Computed values

Crystal & Space group & System & Functional & Remark & Enthalpy of formation [eV atom⁻¹] & observed \\
\hline
Ga2AlInN2As2 & P3m1, #156 & - & r2SCAN+rVV10 & doubtful: it includes the strain energy of another functional's geometry & -0.13 & - \\
B1 lithium hydride & - & - & PET-MAD-S 1.6 (machine-learned potential) & - & -0.45 & formation enthalpy -90.54 kJ/mol (298.15 K) \\
ZrMoTe4 & P-6m2 & - & r2SCAN+rVV10 & - & -0.56 & - \\
CsTlTiCl6 & P3m1, #156 & - & r²SCAN & doubtful: it includes the strain energy of another functional's geometry & -1.87 & - \\
MnFeCo3Ni3 & P-4m2, #115 & - & SCAN & doubtful: it includes the strain energy of another functional's geometry & -0.10 & - \\
RuCoIrNiSi8 & Pmm2, #25 & - & RPBE & doubtful: it includes the strain energy of another functional's geometry & -0.37 & - \\
K4DyNi2Se6 & C2 & - & GGA-PBE & - & -1.12 & - \\
Ru2CoSn & Pm-3m, #221 & - & GGA-PBEsol & - & 0.20 & - \\
TaMnZnAl9 & P-6m2, #187 & - & SevenNet-0 (machine-learned potential) & - & -0.11 & - \\
Ga3SbAs2 & P3m1, #156 & - & SevenNet-0 (machine-learned potential) & - & -0.26 & - \\
MgPb2O3 & P4mm, #99 & - & SevenNet-l3i5 (machine-learned potential) & doubtful: it includes the strain energy of another functional's geometry & -1.45 & - \\
ordered Mg0.5Zn0.5O & P3m1, #156 & P3m1 order with 17% unlike pairs & vdW-DF-C09 & doubtful: it includes the strain energy of another functional's geometry & -2.24 & - \\
Pb2Si3C3Sn2 & R3m, #160 & - & rev-vdW-DF2 & - & 0.42 & - \\
ZrNbSe2Te2 & P2/m, #10 & - & SevenNet-l3i5 (machine-learned potential) & - & -0.82 & - \\
HfSnS2Se2 & Pm, #6 & - & SCAN & doubtful: it includes the strain energy of another functional's geometry & -0.96 & - \\
LiAg2Al & P4/mmm, #123 & - & MACE-MPA-0 (machine-learned potential) & - & -0.19 & - \\
Sr2HfTiO6 & P4mm, #99 & - & GGA-PBE & - & -3.25 & - \\
Cd8S4Se3Te & P3m1, #156 & - & MACE-MPA-0 (machine-learned potential) & - & -0.60 & - \\
SnBe4SSe4 & Imm2, #44 & - & GGA-PBEsol & - & -0.63 & - \\
AuInI4 & R-3m & - & r²SCAN & doubtful: it includes the strain energy of another functional's geometry & -0.36 & - \\
Hf6Co7Ga16 & Fm-3m, #225 & - & GGA-PBE & - & -0.39 & - \\
PbBi & Pm-3m, #221 & - & SevenNet-0 (machine-learned potential) & - & 0.05 & - \\
In3PAs2 & P3m1, #156 & - & DFT-LDA & - & -0.21 & - \\
Sc2CuSiN4 & P-6m2, #187 & - & GGA-PBE & - & -0.69 & - \\
ordered GaSe0.25S0.75 & P-6m2, #187 & - & PET-OMat-S+D3(BJ) (machine-learned potential) & - & -0.67 & - \\
Mn3PtNi2Sb3 & P3m1 & - & AM05 & doubtful: it includes the strain energy of another functional's geometry & -0.16 & - \\
PbFCl-type yttrium oxide chloride & - & - & SevenNet-0 (machine-learned potential) & - & -3.11 & formation enthalpy -1005 kJ/mol (powder, 298 K, solution calorimetry in 4 N HCl) \\
CsPbClI2 & Pmmm, #47 & - & GGA-PBEsol & doubtful: it includes the strain energy of another functional's geometry & -1.27 & - \\
K3Ta2NbO9 & P4/mmm, #123 & - & vdW-DF & doubtful: it includes the strain energy of another functional's geometry & -2.87 & - \\
ordered Sc0.8Al0.2N & R-3m, #166 & - & GGA-PBE & - & -1.74 & - \\
Y3Sc2InN6 & P2/m, #10 & - & GGA-PBEsol & - & -1.55 & - \\
AlB5N4P2 & Cm, #8 & - & PET-OMAD-S (machine-learned potential) & doubtful: it includes the strain energy of another functional's geometry & -0.47 & - \\